| Compound | Symmetry | Case | Functional | Result | lab value |
|---|---|---|---|---|---|
| Ag₅Ca | F4̄3m, No. 216 | - | r2SCAN | unit cell dimension a 7.816 Å; crystallographic density D_x 8.060 g/cm³; nearest-neighbor distance averaged over all atoms 2.916 Å | - |
| BrHORb₂ | P2₁/m, No. 11 | -1% uniaxial strain along [001] | r2SCAN | unit cell dimension a 6.964 Å; length of lattice vector b 4.494 Å; lattice constant c 8.837 Å; crystallographic density D_x 3.382 g/cm³; nearest-neighbor distance averaged over all atoms 2.143 Å; minimum distance from Br to its nearest neighbors 3.189 Å | BrHORb2 (P21/m): a = 6.918, b = 4.483, c = 8.85 Å (single crystal, single-crystal X-ray diffraction, on the paper's own axes) |
| C₂SiTi | P4̄m2, No. 115 | at 6 GPa | r2SCAN | unit cell dimension a 3.158 Å; lattice constant c 4.577 Å; crystallographic density D_x 3.637 g/cm³; nearest-neighbor distance averaged over all atoms 1.922 Å; minimum distance from C to its nearest neighbors 1.893 Å; distance from carbon to the furthest atom in its first coordination sphere 2.010 Å | - |
| ScAgZnAl | F-43m | - | r2SCAN | unit cell dimension a 6.466 Å; crystallographic density D_x 6.024 g/cm³; nearest-neighbor distance averaged over all atoms 2.800 Å | - |
| Ca₂MgNi₂ | Immm, No. 71 | - | r2SCAN | unit cell dimension a 4.146 Å; length of lattice vector b 5.674 Å; lattice constant c 8.886 Å; crystallographic density D_x 3.525 g/cm³; nearest-neighbor distance averaged over all atoms 2.661 Å | - |
| N | Immm, No. 71 | at 4.5 GPa | r2SCAN+D3(BJ) | unit cell dimension a 3.119 Å; length of lattice vector b 4.176 Å; crystallographic density D_x 1.675 g/cm³; nearest-neighbor distance averaged over all atoms 1.106 Å; minimum distance from N to its nearest neighbors 1.106 Å; distance from nitrogen to the furthest atom in its first coordination sphere 1.106 Å | N (solid) at ambient pressure: density 1035 kg/m³, or 1.035 g/cm³ (4.35 K) |
| Na₂O₃Pd | C2/m, No. 12 | - | r2SCAN | unit cell dimension a 5.374 Å; length of lattice vector b 9.308 Å; lattice constant c 5.590 Å; crystallographic density D_x 5.035 g/cm³; nearest-neighbor distance averaged over all atoms 2.115 Å; cell angle beta (conventional cell) 109.0 ° | Na2O3Pd (hexagonal, α-NaFeO2 type, R-3m): density 4.92 g/cm³ (X-ray density, X-ray diffraction) |
| delafossite PdCoO2 | R-3m | +0.8% biaxial strain in the (10-10) plane | r2SCAN | unit cell dimension a 2.817 Å; lattice constant c 17.90 Å; crystallographic density D_x 7.935 g/cm³; nearest-neighbor distance averaged over all atoms 1.923 Å; minimum distance from O to its nearest neighbors 1.893 Å; distance from oxygen to the furthest atom in its first coordination sphere 2.015 Å | unstrained PdCoO2 (delafossite 3R, R-3m): a = 2.831, c = 17.746 Å (hexagonal setting, powder X-ray diffraction) |
| Au2Al | Fm-3m | - | r2SCAN | unit cell dimension a 6.041 Å; crystallographic density D_x 12.68 g/cm³; nearest-neighbor distance averaged over all atoms 2.616 Å | - |
| Mn₂N | P6₃/mmc, No. 194 | at 4 GPa | r2SCAN | unit cell dimension a 2.595 Å; lattice constant c 8.736 Å; crystallographic density D_x 8.076 g/cm³; nearest-neighbor distance averaged over all atoms 1.940 Å; minimum distance from N to its nearest neighbors 1.940 Å; distance from nitrogen to the furthest atom in its first coordination sphere 1.940 Å | Mn2N (phase not stated) at ambient pressure: density 6.51 g/cm³ (X-ray); Mn2N (ζ, hP3, P63/mmc) at ambient pressure: a = 2.83 Å |
| CdSnTe₄Zn₂ | C2/m, No. 12 | +3% biaxial strain in the (010) plane | r2SCAN | unit cell dimension a 14.49 Å; length of lattice vector b 4.120 Å; lattice constant c 7.479 Å; crystallographic density D_x 6.590 g/cm³; nearest-neighbor distance averaged over all atoms 2.929 Å; minimum distance from Sn to its nearest neighbors 3.133 Å | - |
| GeO₂ | P2₁/c, No. 14 | - | r2SCAN | unit cell dimension a 8.683 Å; length of lattice vector b 5.011 Å; lattice constant c 10.10 Å; crystallographic density D_x 3.860 g/cm³; nearest-neighbor distance averaged over all atoms 1.742 Å; cell angle beta (conventional cell) 125.0 ° | GeO2 (amorphous): density 3.67 g/cm³ |